First-principles data

At the r2SCAN level, Y₄MgZnS₈ (yttrium magnesium zinc sulfide) (F-43m, cubic) (+0.75% uniaxial strain along [111]) shows a cell volume per atom of 24 Å3/atom.
When unstrained AlAs (F-43m) is measured, the volume is 22.67 Å³/atom (diffraction). At the CHGNet 0.3.0+D3(BJ) (machine-learned potential) level, AlAs (aluminum arsenide) (-4.5% biaxial strain in the (001) plane) shows a cell volume per atom of 22 Å3/atom.
At the MACE-MPA-0 (machine-learned potential) level, the Al-Ni-Cu compound AlNiCu (I4mm, tetragonal) shows a cell volume per atom of 12 Å3/atom.
According to PBE, In3AlSb4 (R3m) has a cell volume per atom of 35 Å3/atom.
According to PBE, PbSrZr₂O₆ (lead strontium zirconium oxide) (P4/mmm, tetragonal) (at 12 GPa) has a cell volume per atom of 14 Å3/atom.
When InN (P63mc) is measured, the volume is 15.39 Å³/atom (diffraction). At the PBE+D4 level, rock-salt InN (Fm-3m) shows a cell volume per atom of 13 Å3/atom.
According to PBEsol, Hf₃VAlSi₃ (hafnium vanadium aluminum silicide) (Pm, monoclinic) (+1.2% uniaxial strain along [010]) has a cell volume per atom of 16 Å3/atom.
At the MACE-MPA-0+D3(BJ) (machine-learned potential) level, HgZn₅S₆ (mercury zinc sulfide) (P3m1, trigonal) shows a cell volume per atom of 20 Å3/atom.
According to rev-vdW-DF2, TiAl₃O₆ (titanium aluminum oxide) (R3, rhombohedral) has a cell volume per atom of 9 Å3/atom.
According to PET-OMat-S (machine-learned potential), In₄SbBi₃ (Pmma, orthorhombic) has a cell volume per atom of 31 Å3/atom.
Experiment gives Bi (R-3m) a volume of 35.39 Å³/atom (diffraction). At the MACE-MPA-0 (machine-learned potential) level, Bi (P4/nmm) shows a cell volume per atom of 35 Å3/atom.
When PtPb (P63/mmc) is measured, the volume is 21.49 Å³/atom (diffraction). At the PET-MAD-S 1.6 (machine-learned potential) level, hexagonal PtPb shows a cell volume per atom of 22 Å3/atom.
At the PBE level, Re3Ir (I4/mmm) (+2% biaxial strain in the (001) plane) shows a cell volume per atom of 15 Å3/atom.
According to MACE-MPA-0 (machine-learned potential), PdCo3 (R-3m) has a cell volume per atom of 12 Å3/atom.
According to r²SCAN+D3(BJ), VGe₂Sb (P3m1, trigonal) has a cell volume per atom of 23 Å3/atom.
At the PBEsol level, Sc₂InAlN₄ (scandium indium aluminum nitride) (P4/mmm, tetragonal) (-1% uniaxial strain along [001]) shows a cell volume per atom of 11 Å3/atom.